Computed values

compound & symmetry & case & method & remark & result & measured \\
\hline
MoVS$_{3}$Se & Pm, no. 6 & - & r2SCAN+rVV10 & - & bulk elastic modulus 53 GPa & - \\
HgMoO4 & P2/c & - & LDA & - & volume 12.4 Å^3/atom & HgMoO4 (C2/c): volume = 13.58 Å³/atom (diffraction) \\
Hf2ZnNi3Al2 & P3m1 & - & optPBE-vdW & - & calculated electronic band gap 0.00 eV & - \\
Ba4Pd & Pm-3m & - & HSE06 & - & Poisson's ratio ν$_{H}$ in the Hill approximation 0.259; polycrystalline longitudinal sound velocity 2.484 km/s; polycrystalline transverse sound velocity 1.417 km/s; Debye temperature derived from elastic moduli 123.7 K & - \\
Mn$_{4}$AgC$_{2}$As & P$\bar{6}$m2, no. 187 & - & PET-OMat-S (machine-learned potential) & - & elastic stiffness constant C$_{44}$ 48.52 GPa; Poisson's ratio ν$_{H}$ in the Hill approximation 0.348; polycrystalline longitudinal sound velocity 5.557 km/s; polycrystalline transverse sound velocity 2.685 km/s; Debye temperature derived from elastic moduli 394.7 K & - \\
Al$_{4}$NPAs$_{2}$ & P3m1, no. 156 & - & PET-OMAD-S (machine-learned potential) & without LO-TO splitting & ω$_{max}$(Γ) 689 cm^-1 & - \\
La$_{3}$AsS$_{3}$ & P2$_{1}$/m, no. 11 & uniaxial [001] strain of -0.8% & PBEsol & - & elastic strain energy 0.420 meV atom⁻¹; longitudinal stress in uniaxial tension (+) or compression (−) -0.600 GPa & - \\
Ca2ZrTiO6 & P4/mmm & - & MACE-MPA-0+D3(BJ) (machine-learned potential) & without LO-TO splitting & ω$_{max}$(Γ) 834 cm^-1 & - \\
NbTe$_{2}$ & P$\bar{6}$m2, no. 187 & uniaxial [1$\bar{1}$00] strain of -3% & OFR2 & - & calculated electronic band gap 0.00 eV & unstrained NbTe2 (C2/m): band gap = 0 eV (a metal, no gap) \\
Cd$_{5}$ZnSe$_{4}$Te$_{2}$ & P3m1, no. 156 & - & PBEsol & - & volume 29.2 Å^3/atom & - \\
Mn$_{3}$FeZn$_{2}$Al$_{2}$ & Fmmm, no. 69 & - & r2SCAN & - & polycrystalline longitudinal sound velocity 5.867 km/s; polycrystalline transverse sound velocity 3.438 km/s; Debye temperature derived from elastic moduli 478.7 K & - \\
CaMoF$_{6}$ & Fm$\bar{3}$m, no. 225 & - & vdW-DF-C09 & - & heat of formation -3.11 eV/atom & - \\
orthorhombic Ti$_{3}$Sn & - & - & r2SCAN & - & electronic density of states near the Fermi level (within about 0.2 eV) 0.881 states/eV per atom & - \\
C6H9FO4 & P212121 & - & r2SCAN+D3(BJ) & - & wavenumber of the lowest-lying optical phonon at the Brillouin zone centre (negative if imaginary) 43.20 cm^-1 & - \\
C$_{8}$H$_{6}$Se$_{2}$ & P2$_{1}$/c, no. 14 & lattice fixed to that of C$_{8}$H$_{6}$S$_{2}$ & PBE0 & - & calculated lowest direct bandgap 3.838 eV & - \\
As2SeOBr2 & Pm & - & HSE06+D3 & - & volume 25.4 Å^3/atom & - \\
Ge$_{2}$H$_{6}$O$_{2}$S & Cmcm, no. 63 & - & HSE06+D3 & - & volume 14.4 Å^3/atom & - \\
Sr$_{2}$ScCuO$_{6}$ & Fm$\bar{3}$m, no. 225 & - & MACE-MPA-0 (machine-learned potential) & - & wavenumber of the lowest-lying optical phonon at the Brillouin zone centre (negative if imaginary) -51.34 cm^-1 & - \\
Ti$_{5}$Co$_{3}$ & P4/mmm, no. 123 & P = 12 GPa & LDA & doubtful: the result may owe much to the strain of another method's geometry & maximum spin magnetic moment on a single atom 0.000 μ_B & - \\
Sc$_{4}$RuPd$_{2}$Zn & R$\bar{3}$m, no. 166 & - & LDA & doubtful: it includes the strain energy of another functional's geometry & heat of formation -0.70 eV/atom & - \\
ScNiCr$_{2}$O$_{6}$ & R3, no. 146 & - & LDA & not the ground state & electronic density of states near the Fermi level (within about 0.2 eV) 0.572 states/eV per atom; spin polarization P close to the Fermi level 96.76 %; maximum spin magnetic moment on a single atom 2.441 μ_B & - \\
C$_{26}$H$_{18}$Se$_{2}$ & P$\bar{1}$, no. 2 & P = 1 GPa & DD-PBE0 & - & calculated lowest direct bandgap 3.406 eV & - \\
NbCo$_{2}$ & C2/m, no. 12 & - & PET-OMat-S (machine-learned potential) & - & bulk elastic modulus 206 GPa & - \\
CuScSeTe & R3m, no. 160 & lattice fixed to that of CuGaSeTe & r2SCAN+rVV10 & - & electronic density of states near the Fermi level (within about 0.2 eV) 0.288 states/eV per atom & - \\
Y3ScGa4 & Im-3m & - & r2SCAN-L & - & electronic density of states near the Fermi level (within about 0.2 eV) 0.437 states/eV per atom & - \\
Hf6Bi2As & P-62m & - & r2SCAN & - & electronic density of states near the Fermi level (within about 0.2 eV) 0.636 states/eV per atom; polycrystalline shear modulus in the Voigt-Reuss-Hill approximation 46.22 GPa; VRH Young's modulus 122.5 GPa; elastic stiffness constant C$_{11}$ 171.3 GPa; elastic stiffness constant C$_{12}$ 100.2 GPa; elastic stiffness constant C$_{13}$ 85.85 GPa & - \\
Co$_{2}$MgSi & Fm$\bar{3}$m, no. 225 & - & HSE06 & - & heat of formation -0.11 eV/atom & - \\
PdV2Te6 & C2/m & - & r2SCAN+D3(BJ) & - & heat of formation -0.35 eV/atom & - \\
Cs3MoO3H3 & R3 & - & HSE06 & - & unit-cell parameter a 6.652 angstrom; length of lattice vector c 16.24 angstrom; theoretical density 4.370 g/cm3; average distance from each atom to its closest neighbor 2.167 angstrom; shortest center-to-vertex distance in the Cs coordination polyhedron 2.916 angstrom; first-shell Cs bond distance (max.) 3.212 angstrom & - \\
C$_{15}$H$_{26}$O$_{3}$S & P1, no. 1 & P = 0.5 GPa & rVV10 & - & direction-averaged hole mass m$_{h}$ (harmonic mean) 4.237 m0 & - \\
TaTiMo5Pd & Immm & - & HSE06 & doubtful: it includes the strain energy of another functional's geometry & heat of formation 0.03 eV/atom & - \\
InSe$_{2}$ & P1, no. 1 & - & LAK & - & volume 31.7 Å^3/atom & - \\